{"compound": "S1 Sn1", "space_group": "P6_3mc, no. 186", "lab value": "S1 Sn1 (Pnma): band gap = 1.07 eV", "method": "HSE06", "calculated bandgap [eV]": 1.2}
{"compound": "Br1 Rb1", "space_group": "Pm-3m, no. 221", "system": "-2% biaxial strain in the (001) plane", "lab value": "unstrained Br1 Rb1 (Fm-3m): band gap = 7.2 eV", "method": "HSE06@PBE", "calculated direct gap Eg,dir [eV]": 5.861}